Simulation summary

1. K₃Mo₄O₁₂ [R3̄]: hybrid DFT (HSE06) formation energy from the elements -2.0 eV per atom
2. Mo3Ge2Si4 [I4/mmm]: DFT (r2SCAN) formation energy from the elements -0.3 eV per atom
3. CsY₃Sc₂Zr₃N₉ [P3m1]: r2SCAN+rVV10 formation energy from the elements -1.9 eV per atom
4. TiWFe4Al2 [I41/amd]: DFT (r2SCAN) formation energy from the elements -0.2 eV per atom
5. CuB₂O₄ [P2₁/c]: DFT (r2SCAN) formation energy from the elements -2.0 eV per atom
6. MgPt₇ [Fm3̄m]: DFT (r2SCAN) formation energy from the elements -0.3 eV per atom; vs lab value: formation enthalpy -211.2 kJ/mol, or -0.2736 eV/atom (powder, 298 K, solution calorimetry in liquid tin)
7. TlCl₃ [C2/m]: r2SCAN+rVV10 formation energy from the elements -0.9 eV per atom; vs lab value: formation enthalpy -315.1 kJ/mol, or -0.8164 eV/atom (298.15 K)
8. TlInF4 [C2/c]: DFT (r2SCAN) formation energy from the elements -2.6 eV per atom